* wurtzite GaP (P6_3mc, No. 186): B3LYP theoretical min. direct gap 2.583 eV [experiment: GaP (P63mc): band gap 2.19 eV (nanostructure, film, 10 K, photoluminescence excitation)]
* orthorhombic InLiO (Pmmm, No. 47), at 15 GPa: PBEsol cell volume per atom 11.5 Å³/atom
* thortveitite-type Y2Si2O7: PBEsol0 theoretical electronic band gap 7.14 eV
* 24R-SiC, at 4 GPa: GFN1-xTB (tight binding) directional harmonic mean hole mass ⟨1/mh*⟩⁻¹ 0.890 m_e [experiment: SiC (6H, P63mc) at ambient pressure: hole mass 1 m_e (single overall value)]
* IrIn6Ge2O8 (Fm-3m): SCAN (remark: doubtful) density of electronic states g(E) within roughly 0.4 eV on either side of the Fermi level 0.119 states/eV per atom
* tetragonal Mg2CdZnO4 (P4mm, No. 99): RPBE directional harmonic mean hole mass ⟨1/mh*⟩⁻¹ 0.741 m_e
* monoclinic Sn2Ge3Te5 (C2/m, No. 12): rev-vdW-DF2 (remark: without LO-TO splitting) maximum zone-center phonon frequency (no LO-TO splitting) 133 cm-1
* orthorhombic MoReS2Te2 (Imm2, No. 44), -1.2% biaxial strain in the (001) plane: PBEsol theoretical electronic band gap 0.00 eV
* α-TeO2, +0.8% biaxial strain in the (001) plane: PET-OMat-S (machine-learned potential) cell volume per atom 16.0 Å³/atom [experiment: unstrained TeO2 (P41212): volume 14.66 Å³/atom (diffraction)]
* NaCl-type CdS, started as Pmmn: PBE+D3(BJ) E − EZB 48.30 meV atom⁻¹
* rhombohedral PdAu (R-3m, No. 166), +2.4% uniaxial strain along [1-100]: r2SCAN theoretical electronic band gap 0.00 eV
* tetragonal HfTiO4 (P-4m2, No. 115), on the lattice of HfZrO4: PBE+U (remark: without LO-TO splitting) maximum zone-center phonon frequency (no LO-TO splitting) 609 cm-1